{"compound": "CoPt5Ge", "space_group": "P4/mmm, No. 123", "method": "DFT (PBE)", "highest magnetic moment on any atom [Bohr magnetons]": 2.22, "saturation magnetisation μ_0M_s [T]": 0.00, "absolute value of the spin polarization at EF [%]": 0.0, "energy by which FM order is favored over the best competing order [meV per magnetic atom]": -51}
{"compound": "ZrCrGe", "space_group": "Pnma, No. 62", "method": "r2SCAN meta-GGA", "highest magnetic moment on any atom [Bohr magnetons]": 2.97, "saturation magnetisation μ_0M_s [T]": 0.00, "absolute value of the spin polarization at EF [%]": 0.0, "energy by which FM order is favored over the best competing order [meV per magnetic atom]": -210}
{"compound": "Ca2FeO4", "space_group": "C2/m, No. 12", "method": "r2SCAN+U", "highest magnetic moment on any atom [Bohr magnetons]": 3.26, "saturation magnetisation μ_0M_s [T]": 0.00, "energy by which FM order is favored over the best competing order [meV per magnetic atom]": -67}
{"compound": "CsRhCl3", "space_group": "Pm-3m, No. 221", "method": "r2SCAN+rVV10", "highest magnetic moment on any atom [Bohr magnetons]": 0.57, "saturation magnetisation μ_0M_s [T]": 0.00, "absolute value of the spin polarization at EF [%]": 0.0, "energy by which FM order is favored over the best competing order [meV per magnetic atom]": -15}
{"compound": "Cu2FeSnS4", "space_group": "I-42m, No. 121", "method": "r2SCAN meta-GGA", "highest magnetic moment on any atom [Bohr magnetons]": 3.23, "saturation magnetisation μ_0M_s [T]": 0.00, "energy by which FM order is favored over the best competing order [meV per magnetic atom]": -18}
{"compound": "MnSiO3", "space_group": "Pbcn", "method": "r2SCAN+U", "highest magnetic moment on any atom [Bohr magnetons]": 4.23, "saturation magnetisation μ_0M_s [T]": 0.00, "energy by which FM order is favored over the best competing order [meV per magnetic atom]": -9}
{"compound": "BaTiFeAs2", "space_group": "P3m1, No. 156", "method": "r2SCAN meta-GGA", "remark": "the magnetic order is undecided", "highest magnetic moment on any atom [Bohr magnetons]": 3.02, "saturation magnetisation μ_0M_s [T]": 0.20, "absolute value of the spin polarization at EF [%]": 64, "energy by which FM order is favored over the best competing order [meV per magnetic atom]": 1}
{"compound": "CrVAsBr2", "space_group": "P-3m1", "method": "r2SCAN+rVV10", "highest magnetic moment on any atom [Bohr magnetons]": 2.91, "saturation magnetisation μ_0M_s [T]": 0.00}
{"compound": "VAs", "space_group": "P63/mmc, No. 194", "method": "r2SCAN meta-GGA", "highest magnetic moment on any atom [Bohr magnetons]": 1.56, "saturation magnetisation μ_0M_s [T]": 0.00, "absolute value of the spin polarization at EF [%]": 0.0, "energy by which FM order is favored over the best competing order [meV per magnetic atom]": -92}
{"compound": "La2MnN3", "space_group": "Immm", "method": "r2SCAN meta-GGA", "highest magnetic moment on any atom [Bohr magnetons]": 2.93, "saturation magnetisation μ_0M_s [T]": 0.00, "energy by which FM order is favored over the best competing order [meV per magnetic atom]": -160}
{"compound": "PdCrF6", "space_group": "P-1, No. 2", "method": "r2SCAN+U", "highest magnetic moment on any atom [Bohr magnetons]": 2.29, "saturation magnetisation μ_0M_s [T]": 0.00, "energy by which FM order is favored over the best competing order [meV per magnetic atom]": -31}
{"compound": "KCrF3", "space_group": "Pm-3m, No. 221", "experiment": "KCrF3 (C2/m): ordered moment = 3.34 μB (for Cr, at 10 K, by neutron diffraction, on a polycrystal)", "method": "r2SCAN meta-GGA", "highest magnetic moment on any atom [Bohr magnetons]": 3.25, "saturation magnetisation μ_0M_s [T]": 0.66, "absolute value of the spin polarization at EF [%]": 100, "energy by which FM order is favored over the best competing order [meV per magnetic atom]": 71}
{"compound": "Rb2MnS2", "space_group": "Ibam, No. 72", "method": "DFT (PBE)", "highest magnetic moment on any atom [Bohr magnetons]": 3.81, "saturation magnetisation μ_0M_s [T]": 0.00, "energy by which FM order is favored over the best competing order [meV per magnetic atom]": -275}
{"compound": "Cs2NaRuO4", "space_group": "P-1, No. 2", "method": "DFT (PBE)", "highest magnetic moment on any atom [Bohr magnetons]": 0.44, "saturation magnetisation μ_0M_s [T]": 0.07, "energy by which FM order is favored over the best competing order [meV per magnetic atom]": 2}
{"compound": "GdAgTl6", "space_group": "Fm-3m, No. 225", "method": "r2SCAN meta-GGA", "highest magnetic moment on any atom [Bohr magnetons]": 7.24, "saturation magnetisation μ_0M_s [T]": 0.00, "absolute value of the spin polarization at EF [%]": 0.0, "energy by which FM order is favored over the best competing order [meV per magnetic atom]": -24}
{"compound": "K2IrO3", "space_group": "Immm, No. 71", "method": "r2SCAN meta-GGA", "remark": "the magnetic order is undecided", "highest magnetic moment on any atom [Bohr magnetons]": 0.64, "saturation magnetisation μ_0M_s [T]": 0.00, "absolute value of the spin polarization at EF [%]": 0.0, "energy by which FM order is favored over the best competing order [meV per magnetic atom]": -3}